DFT results

DFT (PBE) gives B1 TaC a mean atomic volume of 11.2 Å³ per atom. As measured, it has a volume of 11.04 Å³/atom (diffraction). r2SCAN+rVV10 gives ordered PbTe0.5S0.5 (R-3m, No. 166) a mean atomic volume of 30.0 Å³ per atom. DFT (r2SCAN) gives AcKO2 (R-3m, No. 166) a mean atomic volume of 20.1 Å³ per atom. r2SCAN+rVV10 gives CdTl2Cl4 (Fd-3m, No. 227) a mean atomic volume of 32.7 Å³ per atom. DFT (r2SCAN) predicts that AcYF6 (P-6, No. 174) has a mean atomic volume of 15.9 Å³ per atom. DFT (r2SCAN) predicts that AlZnLiF6 (P2, No. 3) has a mean atomic volume of 9.9 Å³ per atom. r2SCAN+rVV10 gives Au2Yb (I4/mmm, No. 139) a mean atomic volume of 20.4 Å³ per atom. In the lab, it shows a volume of 19.54 Å³/atom (diffraction). DFT (r2SCAN) predicts that PdLi2F6 (P-31m, No. 162) has a mean atomic volume of 10.2 Å³ per atom. In the lab, PdLi2F6 (P21/c) shows a volume of 10.73 Å³/atom (diffraction).